DFT-PBE run on HoNi4Si2 in Pnnm, No. 58 finished: cell length a = 6.697 Å, lattice parameter b = 14.73 Å, lattice parameter c = 3.829 Å
DFT (LDA) run on fluorite IrO2 finished: electronic density of states near the Fermi level (within about 0.2 eV) = 0.468 states/eV per atom, ⟨vF⟩ = 4.607 10⁵ m/s
DFT-PBE run on AlN, -3% (11-20) biaxial strain finished: softest optical mode frequency at q = 0 (negative if unstable) = 236.5 cm-1, average high-frequency dielectric constant = 4.486, n_avg (long-wavelength limit, mean over directions) = 2.118 [measured: unstrained AlN (P63mc): electronic permittivity = 4.6, refractive index = 2.2]
PBEsol+D3 run on GaSe, ultrathin sheet, under an in-plane biaxial strain of +2.25% finished: E_vac − E_VBM = 5.78 eV
DFT-PBEsol run on NbPO5 in P4/nmm, No. 129, sheared by +4.5% between the [001] and [100] axes finished: me* = 1.53 m_0
CHGNet 0.3.0 (machine-learned potential) run on rocksalt NaF in Fm-3m, No. 225 (remark: without LO-TO splitting) finished: top zone-centre optical mode = 222 cm-1 [measured: highest zone-centre phonon = 250.5 cm⁻¹]
SevenNet-l3i5 (machine-learned potential) run on CoPd3Ni2 in C2/m, No. 12, ε_[001] = -1.5%, uniaxial finished: V/N = 13.4 Å3/atom
DFT-PBEsol run on Ti2N2O in Cmc2_1, No. 36, -2% (100) biaxial strain finished: theoretical VBM–CBM gap = 2.17 eV
SevenNet-l3i5 (machine-learned potential) run on AlCu in P4/mmm, No. 123 (remark: doubtful: it relaxed to a cell whose proportions differ from the given one's by over 8%) finished: Hill shear modulus = 24.18 GPa, E_VRH = 67.73 GPa, elastic stiffness c11 = 150.2 GPa, elastic stiffness c12 = 93.06 GPa, elastic stiffness c13 = 103.0 GPa, elastic stiffness c33 = 126.2 GPa [measured: AlCu (body-centred orthorhombic): Young's modulus = 138 GPa]
PBE+D3(BJ) run on W3NbS7Se in P3m1, +1% biaxial strain in the (0001) plane (remark: doubtful) finished: electronic density of states near the Fermi level (within about 0.4 eV) = 0.191 states/eV per atom
PW91 run on WSe3 in P4/ncc, No. 130 (remark: doubtful: it includes the strain energy of another functional's geometry) finished: enthalpy of formation = -0.12 eV/atom
TPSS run on HfZr2N3 in C2/m, No. 12, -3% axial strain along [001] at fixed cross-section finished: theoretical VBM–CBM gap = 0.00 eV